First-principles data

CuAlSb4O12 (P2/m); PBEsol (remark: doubtful); density of states within about 0.4 eV of the Fermi energy: 0.117 states/eV per atom; spin polarisation near the Fermi level: -33.12 %
Na2TiMoO6 (R3); PBE (remark: doubtful: it includes the strain energy of another functional's geometry); enthalpy of formation: -2.29 eV/atom
ZnCdBi4O12 (Pm), -1.6% biaxial strain in the (100) plane; PET-OMat-S+D3(BJ) (machine-learned potential); ΔE vs. the undeformed cell: 3.849 meV atom⁻¹; mean in-plane stress (negative in compression): -2.750 GPa
Pd; PBEsol; a-axis lattice constant: 3.875 Å; mass per unit volume: 12.15 g/cm3; average nearest-neighbor distance: 2.740 Å [experiment: a = 3.89 Å (fcc), density 12.02 g/cm³ (cubic, 293 K)]
ordered Cu3Sn0.5Si0.5 (Pmm2); PBEsol; volume per atom: 12.7 Å3/atom
Hf2SnO6 (P-3m1); r2SCAN; volume per atom: 10.8 Å3/atom
In2AuCl3 (P-3m1); PBE; electron effective mass m*: 0.31 m₀
tetragonal ZrOS (P4/nmm), +2% biaxial strain in the (001) plane, other dimensions held; PBE (remark: doubtful); static dielectric constant: 26.6
ScIn2GaO6 (R3), -2.4% uniaxial strain along [11-20]; WC; calculated VBM–CBM gap: 2.58 eV
NaLiV2O4 (P-3m1); PET-MAD-S 1.6 (machine-learned potential); C44: 87.41 GPa; Poisson's ratio νH in the Hill approximation: 0.217; longitudinal wave velocity of the polycrystalline aggregate: 8.353 km/s; vt (polycrystal): 5.022 km/s; Debye temperature from elastic constants: 801.8 K
Al3BP4 (Cm); PBEsol; direction-averaged hole mass mh (harmonic mean): 0.399 m₀
perovskite KZnF3; PBE (remark: doubtful); direction-averaged hole mass mh (harmonic mean): 1.276 m₀
BiSbTe3, sheet; PBEsol; electron affinity: 4.56 eV
CdHg2Zn2Te5 (Imm2), +2.25% uniaxial strain along [100]; r2SCANh; calculated direct gap Eg,dir: 1.015 eV
wurtzite ZnSe (P6_3mc); PBEsol; volume per atom: 22.3 Å3/atom [experiment: volume 22.39 Å³/atom (diffraction)]
Ba3Si6N4O9 (P3), biaxially strained by +3% in the (0001) plane; PBEsol (remark: doubtful); direction-averaged hole mass mh (harmonic mean): 3.716 m₀